Computed values

- Ga4AlSb5 (Imm2): PBEsol+D3 (remark: doubtful: it includes the strain energy of another functional's geometry) heat of formation -0.12 eV/atom
- platinum disulfide (P-3m1, No. 164), 2D sheet, 2 ML: HSE03 calculated band gap 1.32 eV [expt.: PtS2 (1T layered, P-3m1): band gap 1.03 eV (few layers, film, 3.8 nm, 77 K, STS)]
- Sr2ZrTiO6 (Pmm2, No. 25): r2SCAN (remark: doubtful: it includes the strain energy of another functional's geometry) heat of formation -3.52 eV/atom
- Zr2PtZn (P4mm, No. 99): PBEsol cell length a 3.348 Å, cell length c 6.464 Å, mass per unit volume 10.15 g/cm³, average nearest-neighbor distance 2.783 Å, smallest interatomic separation 2.734 Å
- NbMoW2Se8 (Pmm2, No. 25): GFN1-xTB (tight binding) bulk modulus 52 GPa
- BST50 (Cm, No. 8), neutral Ti-site vacancy (site 1 of 2), calculated in a cell of 30 atoms: LDA average nearest-neighbor outward relaxation at the defect site 0.111 Å, maximum host-atom displacement 0.232 Å
- HfTa3WC5 (Cm, No. 8), neutral C-site vacancy (site 4 of 5), calculated in a cell of 30 atoms: rev-vdW-DF2 DOS within ~0.4 eV of E_F 0.317 states/eV per atom
- TaV3 (Fm-3m): PBE DOS within ~0.4 eV of E_F 1.547 states/eV per atom
- TiNbCN (R3m), neutral Nb-on-Ti antisite, 28-atom cell: PBE DOS within ~0.4 eV of E_F 0.342 states/eV per atom
- Cd3SSeTe (Imm2), (100) surface, 8.9 Å film: LAK electron affinity (EA) 4.08 eV
- TaSeSI2, 2D sheet: PBEsol valence band maximum below the vacuum level 4.96 eV
- Ga4AlIn3Sb8 (R3m, No. 160): r2SCAN (remark: doubtful: it includes the strain energy of another functional's geometry) ΔE_mix vs. R3m GaAlSb2 and R3m GaInSb2 2.235 meV per atom
- HfSnS4 (Imma): r2SCAN cell length a 7.295 Å, b 7.346 Å, cell length c 10.51 Å, mass per unit volume 5.019 g/cm³, average nearest-neighbor distance 2.550 Å, smallest interatomic separation 2.541 Å
- pyrite-type platinum dibismuthide (001) surface (Pa-3, No. 205), 10.1-Å-thick slab: rev-vdW-DF2 DOS within ~0.2 eV of E_F 0.419 states/eV per atom
- GdCo4Ni (Cmmm, No. 65): MACE-MPA-0 (machine-learned potential) polycrystalline transverse sound velocity 2.607 km s⁻¹, Debye temperature derived from elastic moduli 361.6 K
- tungsten, (110) surface slab, ≈11 Å thick, W → Ti substitution at the outermost W sites: PBE net magnetic moment μ 0.00 μB per atom
- PdPTe (010) surface (Cm, No. 8), 3.6-Å-thick slab: PBEsol DOS within ~0.2 eV of E_F 0.409 states/eV per atom
- indium phosphide, (110) surface slab, ≈8 Å thick, P → Sb substitution at the outermost P sites: BLYP calculated lowest direct bandgap 0.670 eV
- MoWSe4 (P-3m1), Sb substituting for Se (site 2 of 4), 1 in 24: PBE+D3(BJ) cell length a 3.287 Å, average bond length at the dopant site (3 nearest neighbors) 2.744 Å, change in cell volume per atom 0.534 %
- ordered Hf0.75Zr0.25O2 (Amm2, No. 38), vanadium atom occupying a Hf lattice site (site 2 of 2), 1 in every 6 substituted: LAK net μ_spin per cell 0.999 μB, maximum spin magnetic moment on a single atom 0.986 μB
- NiSi (Pmmn), (010) surface, 9.8 Å film: PBEsol average nearest-neighbor distance 2.310 Å, film thickness (nucleus to nucleus) 8.149 Å, smallest interatomic separation 2.263 Å
- CsRbZrF6 (P3m1): PBEsol heat of formation -3.43 eV/atom
- HfTaC2 (R-3m, No. 166), Cl atom occupying a C lattice site, x_Cl = 7.14%: LDA cell length a 3.208 Å, cell length c 15.76 Å, average bond length at the dopant site (6 nearest neighbors) 2.486 Å, change in cell volume per atom 3.149 %
- GeBiSbTe4 (R3m, No. 160), 2D sheet, 2 ML: SCAN (remark: doubtful: it includes the strain energy of another functional's geometry) energy of cleavage 0.17 J m-2
- TiTa2Al9 (C2/m, No. 12): SevenNet-0 (machine-learned potential) isotropic shear modulus μ (Hill approximation) 26.11 GPa, VRH Young's modulus 73.09 GPa, maximum zone-centre vibrational frequency of the computational cell 331.7 cm^-1, Poisson's ratio ν_H in the Hill approximation 0.400, longitudinal wave speed c_L in a polycrystal 5.250 km s⁻¹, polycrystalline transverse sound velocity 2.148 km s⁻¹
- ordered W0.5Mo0.5O2 (100) surface (Cmmm, No. 65), 10.5-Å-thick slab: PBEsol average nearest-neighbor distance 1.942 Å, film thickness (nucleus to nucleus) 9.948 Å, smallest interatomic separation 1.831 Å
- nickel(II) oxide (R-3m, No. 166), Au atom occupying a Ni lattice site, 1 in every 14 substituted: PBE+U net μ_spin per cell 1 μB, maximum spin magnetic moment on a single atom 1.605 μB
- Hf2Zr2C3N (R-3m, No. 166), neutral N self-interstitial, calculated in a cell of 32 atoms: PBEsol maximum host-atom displacement 0.169 Å
- ordered AlAs0.25Sb0.75 (010) surface (Cm, No. 8), 8.6-Å-thick slab: LDA valence band maximum below the vacuum level 5.13 eV
- ordered Mg0.5Zn0.5Se (10-10) surface (P6_3mc, No. 186), 10.6-Å-thick slab: PBEsol valence band maximum below the vacuum level 6.09 eV
- orthorhombic silver indium sulfide (110) surface, 10.6-Å-thick slab: HSE06@PBE valence band maximum below the vacuum level 6.62 eV
- SnPtS4 (P2/m, No. 10), 2D sheet, 1-layer slab: LDA electron affinity (EA) 5.15 eV